Computed values

compound & space group & case & theory & remark & result & experiment \\
\hline
rhombohedral ordered In0.5Al0.5P0.25Sb0.75 & R3m & - & DFT (r2SCAN) & - & heat of formation -0.25 eV atom⁻¹ & - \\
cubic Cu1 Mg1 Ni1 Zn1 & F-43m & at p = 5 GPa & WC & - & density of states within about 0.2 eV of the Fermi energy 0.399 states/eV per atom; mean magnitude of the group velocity on the Fermi surface 8.095 10⁵ m/s & - \\
tetragonal ordered Cd0.8Zn0.2O & I4 & - & DFT-PBEsol & - & density of states within about 0.2 eV of the Fermi energy 0.203 states/eV per atom; Hill shear modulus 47.34 GPa; Young's modulus E in the Hill approximation 127.8 GPa; stiffness matrix element C11 218.5 GPa; stiffness matrix element C12 120.1 GPa; stiffness matrix element C13 113.2 GPa & - \\
orthorhombic Ag2 B1 & Pnnm & cell parameters taken from Pd2B & DFT (r2SCAN) & - & average nearest-neighbour interatomic distance 2.099 Å; mean distance d_avg of the 3 nearest atoms from the Ag site 2.134 Å & - \\
tetragonal Cu1 Ga1 I4 & I-4 & at p = 1 GPa & CHGNet 0.3.0+D3(BJ) (machine-learned potential) & - & volume per atom 32.2 A^3/atom & Cu1 Ga1 I4 (I-4) at ambient pressure: volume = 35.91 Å³/atom (diffraction) \\
rhombohedral S3 Sc2 & R-3 & at p = 1 GPa & DFT (r2SCAN) & - & unit-cell edge length a 6.395 Å; c-axis length 18.15 Å; calculated density 2.884 g/cm3; average nearest-neighbour interatomic distance 2.539 Å; min. S–1NN distance 2.531 Å; maximum distance from S to its first-shell neighbors 2.638 Å & S3 Sc2 (Fddd) at ambient pressure: density = 2.91 g/cm³ \\
Rh2O3(II)-type Ga2O3 & - & +1% isotropic strain within the (010) plane & DFT (r2SCAN) & - & lowest ω_opt(Γ) (< 0 if imaginary) 137.2 cm^-1 & - \\
rhombohedral Cu3 Rh2 & R-3m & - & optB88-vdW & - & total magnetic moment per atom 0.33 μB per atom & - \\
tetragonal As1 Bi1 O1 Sr4 & I4mm & - & PET-MAD-S 1.6 (machine-learned potential) & without LO-TO splitting & maximum zone-center phonon frequency (no LO-TO splitting) 317 cm^-1 & - \\
orthorhombic Ir3 Mg1 & Imm2 & at p = 3 GPa & DFT (LDA) & - & volume per atom 13.9 A^3/atom & - \\
Ti3MoIr2 & Cmmm & - & WC & - & density of states within about 0.2 eV of the Fermi energy 0.437 states/eV per atom & - \\
monoclinic ordered Rb0.5K0.5TlBrCl & P2/m & - & DFT-PBEsol & - & average high-frequency dielectric constant 3.386; polarization-averaged long-wavelength refractive index 1.840 & - \\
tetragonal Co1 Sn2 & I4/mcm & uniaxial [100] strain of -1.2% & r²SCAN+SOC & - & density of states within about 0.2 eV of the Fermi energy 0.452 states/eV per atom; strain energy 1.711 meV per atom; stress along the uniaxial loading direction (positive for tension) -2.454 GPa & - \\
rhombohedral ordered Sn0.375Si0.625 & R3m & at p = 2 GPa & hybrid DFT (HSE06) & - & computed minimum direct band gap 0.638 eV & - \\
hexagonal Br1 Cs1 F2 & P6_3/mmc & - & PBE0-1/3+SOC & - & volume per atom 32.0 A^3/atom & - \\
hexagonal Ga1 Ru1 Ti1 & P-62m & - & DFT-PBEsol & - & heat of formation -0.56 eV atom⁻¹ & - \\
OsRu3Se8 & R-3 & - & mBEEF & - & electron band mass 0.32 m_e & - \\
tetragonal ordered Zr1.5Ti0.5AgCu & I4mm & - & EAM (force field) & - & volume per atom 18.0 A^3/atom & - \\
orthorhombic Au1 Mg1 Pd1 Pt1 & Pmmm & - & DFT (LDA) & - & heat of formation -0.54 eV atom⁻¹ & - \\
tetragonal Co1 Si1 Ta4 & I422 & - & MACE-MPA-0 (machine-learned potential) & without LO-TO splitting & maximum zone-center phonon frequency (no LO-TO splitting) 375 cm^-1 & - \\
orthorhombic Se4 Te4 Ti1 W3 & Pmm2 & - & rVV10 & - & lowest ω_opt(Γ) (< 0 if imaginary) 19.38 cm^-1 & - \\
orthorhombic Mo1 Pt2 & Immm & uniaxial [010] strain of -1% & DFT (r2SCAN) & - & maximum distance from Mo to its first-shell neighbors 2.807 Å; average lateral strain 0.371 % & - \\
tetragonal In1 Rh2 Zn1 & P4/mmm & -2% isotropic strain within the (110) plane & DFT (r2SCAN) & - & computed bandgap energy 0.00 eV & - \\
monoclinic Hf2 N6 Ti3 Zr1 & C2/m & at p = 12 GPa & hybrid DFT (HSE06) & without LO-TO splitting & maximum zone-center phonon frequency (no LO-TO splitting) 590 cm^-1 & - \\